orthorhombic SnO (Pmn2₁)
functional: PET-MAD-S 1.6+D3(BJ) (machine-learned potential)
volume: 19.3 Å³ per atom
lab value: SnO (P4/nmm): volume = 17.48 Å³/atom (diffraction)